crystal, space group, experiment, method, result
YbGeTeO6, P312, -, HSE, calculated band gap 0.00 eV
tetragonal Ba1 Ge1 In2 Pd1, "I4mm, no. 107", -, HSE, calculated band gap 0.00 eV
Sc4Pd5Au, C2/m, -, r²SCAN, Im ε_inter at ħω = 0.5 eV 82; Im ε_inter at ħω = 0.75 eV 44; Im ε_inter at ħω = 1 eV 31; Im ε_inter at ħω = 1.25 eV 22; Im ε_inter at ħω = 1.5 eV 15; Im ε_inter at ħω = 2 eV 11
monoclinic MgCd(NO₂)₄·2H₂O, "C2/c, no. 15", -, r²SCAN, hole effective mass along c 3.5 mₑ
Cs3YTh2Se6, C2/m, -, r²SCAN+rVV10, average Bader volume of Cs 36.9 Å³; average Bader volume of Y 16.2 Å³; average Bader volume of Th 23.6 Å³; average Bader volume of Se 36.5 Å³
triclinic C₁₈H₂₂MgO₁₄, "P1̄, no. 2", -, r²SCAN+rVV10, average Bader volume of Mg 4.6 Å³; average Bader volume of H 4.1 Å³; average Bader volume of C 8.7 Å³; average Bader volume of O 16.0 Å³
La2CuAu, Pmn21, -, r²SCAN, DOS at EF 0.53 per eV per atom
orthorhombic Bi2 O5 Si1, "Pnma, no. 62", -, r²SCAN, average Bader volume of Bi 19.5 Å³; average Bader volume of Si 2.8 Å³; average Bader volume of O 14.5 Å³
Cu2As2O7, C2/m, "Cu2As2O7 (C2/c): Néel temperature = 10 K (roughly, from the magnetic susceptibility, on a single crystal)", r²SCAN, Néel temperature 56 K; magnetic transition temperature (MFA) 93 K; paramagnetic Curie temperature θp -93 K; total magnon bandwidth W_mag 55 meV; fastest spin-wave speed 30 km s⁻¹; min. magnon speed 2.1 km s⁻¹
LiGaHfBr6, P-31c, -, r²SCAN+rVV10 shifted to the HSE06 gap, real part of the refractive index at 589 nm with the electric field perpendicular to c 2.20; real part of the refractive index for E ∥ c at 589 nm 2.24
ZrTiCu, I4mm, -, r²SCAN, optical absorption per unit volume of a small spherical particle in water between 400 and 700 nm 14 μm²/μm³; optical absorption per unit volume of a small spherical particle in water between 700 and 1350 nm 4.2 μm²/μm³
rhombohedral Cd1 F10 Pb4, "R3̄m, no. 166", -, r²SCAN, effective mass of electrons 1.30 mₑ
monoclinic Ba1 F5 Sc1, "C2/c, no. 15", -, r²SCAN shifted to the HSE06 gap, refractive index extrapolated to infinite wavelength 1.57; high-frequency relative permittivity 2.48; optical constant n at 589 nm 1.58; long-wavelength refractive-index anisotropy 0.023; double refraction for 589 nm light 0.024; Abbe coefficient 84
P2N7H12Br, P-1, -, r²SCAN+rVV10, C45 1.1 GPa; C46 1.1 GPa; C56 -1.7 GPa
orthorhombic Ca1 La2 P6 Ru6, "Immm, no. 71", -, r²SCAN, V/N 17.4 Å^3/atom
KCoUN3, P21/m, -, r²SCAN, magnetic moment 0.00 μ_B/atom
trigonal Cr1 Ga1 V1, "P3m1, no. 156", -, HSE, calculated band gap 0.00 eV
triclinic O8 Sc2 V3, "P1̄, no. 2", -, r²SCAN+U, C45 2.4 GPa; C46 11.7 GPa; C56 -2.8 GPa
orthorhombic Ni1 Sc3 Si3, "Pnma, no. 62", -, r²SCAN, magnetic moment 0.04 μ_B/atom
CsAlThTe4, P21/m, -, r²SCAN+rVV10, shortest Al–Te distance 2.57 angstrom; shortest Th–Te distance 3.12 angstrom; shortest Cs–Te distance 3.66 angstrom
tetragonal In4 Mo1 Rh5, "P4/mmm, no. 123", -, r²SCAN, shortest Mo–Rh distance 2.73 angstrom; shortest Rh–In distance 2.77 angstrom
orthorhombic As1 Cl3, "P2₁2₁2₁, no. 19", -, r²SCAN+rVV10, hole eff. mass (a direction) 2.6 mₑ; b-axis hole effective mass 4.7 mₑ; hole effective mass along c 9.9 mₑ
orthorhombic Ir2 Ta3 V3, "Pmm2, no. 25", -, r²SCAN, 5d orbital population per Ta atom (occupied states) 4.1; occupied Ta 5d band centre relative to EF -2.73 eV; 3d orbital population per V atom (occupied states) 3.9; occupied V 3d band centre relative to EF -1.81 eV; 5d orbital population per Ir atom (occupied states) 7.8; occupied Ir 5d band centre relative to EF -3.86 eV
trigonal C1 O1 Sn2 Ti4, "P3̄m1, no. 164", -, r²SCAN, V/N 14.8 Å^3/atom